Computed values

PBEsol predicts that Pt5NiPd4 in P4/mmm has a calculated density of 16.91 g/cm³, a mean nearest-neighbor separation of 2.693 Å, a unit-cell edge length a of 2.741 Å, a c-axis length of 19.08 Å and a mean Pd-site bond distance (CN = 12) of 2.751 Å.
PBEsol predicts that Mn₃Ni in I4/mmm (at 2 GPa) (remark: doubtful) has a calculated density of 8.871 g/cm³, a mean nearest-neighbor separation of 2.448 Å and a mean radius of the first coordination shell around the manganese site of 2.562 Å.
r2SCAN predicts that SnGePb₁₀ in P3m1 has a calculated density of 7.881 g/cm³, a mean nearest-neighbor separation of 2.918 Å, a unit-cell edge length a of 4.824 Å, a c-axis length of 23.66 Å and a mean Pb-site bond distance (CN = 4) of 2.970 Å.
r²SCAN+rVV10 predicts that AuSnBi in F4̄3m has a calculated density of 10.86 g/cm³, a mean nearest-neighbor separation of 2.965 Å, a unit-cell edge length a of 6.846 Å and a shortest interatomic distance involving Au of 2.965 Å.
r2SCAN predicts that L12 Ni₃Ge in Pm3̄m has a calculated density of 9.369 g/cm³, a mean nearest-neighbor separation of 2.498 Å, a unit-cell edge length a of 3.533 Å and a mean radius of the first coordination shell around the nickel site of 2.498 Å. Measurements on it find a = 3.556 Å (Cu3Au type).
r2SCAN predicts that CdRuNi2C in P4/mmm has a calculated density of 9.487 g/cm³, a mean nearest-neighbor separation of 2.113 Å, a unit-cell edge length a of 3.888 Å, a c-axis length of 3.970 Å and a mean Cd-site bond distance (CN = 12) of 2.769 Å.
r2SCAN gives Hf₂ZrCrN₄ in Pmmm a calculated density of 10.31 g/cm³, a mean nearest-neighbor separation of 2.201 Å, a unit-cell edge length a of 3.157 Å, a lattice parameter b of 4.506 Å, a c-axis length of 6.298 Å and a mean Cr-site bond distance (CN = 6) of 2.186 Å.
PBEsol predicts that BaAuRhP₂ in I4̄m2 has a calculated density of 8.098 g/cm³, a mean nearest-neighbor separation of 2.621 Å and a mean Au-site bond distance (CN = 4) of 2.428 Å.
HSE06 predicts that BaMgAsO₄F in C2/c has a calculated density of 4.677 g/cm³, a mean nearest-neighbor separation of 1.868 Å, a unit-cell edge length a of 7.082 Å, a lattice parameter b of 9.443 Å, a c-axis length of 7.311 Å and a conventional unit-cell parameter β of 111.8 degrees.
r2SCAN predicts that TaRuFeTl in F-43m has a calculated density of 14.59 g/cm³, a mean nearest-neighbor separation of 2.716 Å, a unit-cell edge length a of 6.272 Å and a mean Tl-site bond distance (CN = 8) of 2.716 Å.
r2SCAN gives ZrHfO₄ in Pmmm a calculated density of 7.308 g/cm³, a mean nearest-neighbor separation of 2.087 Å, a unit-cell edge length a of 3.233 Å, a lattice parameter b of 6.849 Å, a c-axis length of 6.850 Å and a mean Hf-site bond distance (CN = 6) of 2.088 Å.
PBEsol gives α-AlF3 in R-3c a calculated density of 3.104 g/cm³, a mean nearest-neighbor separation of 1.810 Å, a unit-cell edge length a of 4.986 Å, a c-axis length of 12.52 Å and a mean Al-site bond distance (CN = 6) of 1.810 Å. When it is measured, the density is 3.1 g/cm³ (trigonal) and a = 4.931, c = 12.446 Å (diffraction).
r2SCAN predicts that ZrB (zirconium monoboride) in Pnma has a calculated density of 6.234 g/cm³, a mean nearest-neighbor separation of 2.207 Å, a unit-cell edge length a of 6.624 Å, a lattice parameter b of 3.253 Å, a c-axis length of 5.044 Å and a mean Zr-site bond distance (CN = 7) of 2.600 Å. When ZrB (NaCl type, Fm-3m) is measured, the density is 6.7 g/cm³ (from X-rays).
PBEsol gives Mg2SiSe4 in Fd-3m a calculated density of 4.239 g/cm³, a mean nearest-neighbor separation of 2.421 Å, a unit-cell edge length a of 10.72 Å and a mean Mg-site bond distance (CN = 6) of 2.681 Å.
r2SCAN predicts that Ni₈SbP₂ in C2/m has a calculated density of 8.353 g/cm³, a mean nearest-neighbor separation of 2.213 Å, a unit-cell edge length a of 6.696 Å, a lattice parameter b of 9.933 Å, a c-axis length of 4.071 Å and a conventional unit-cell parameter β of 106.4 degrees.
PBEsol predicts that Gd2O3 in P-4m2 has a calculated density of 7.561 g/cm³, a mean nearest-neighbor separation of 2.286 Å, a unit-cell edge length a of 3.787 Å, a c-axis length of 5.550 Å and a shortest interatomic distance involving Gd of 2.242 Å. Experimentally, Gd2O3 (cubic, Ia-3) has a density of 7.41 g/cm³.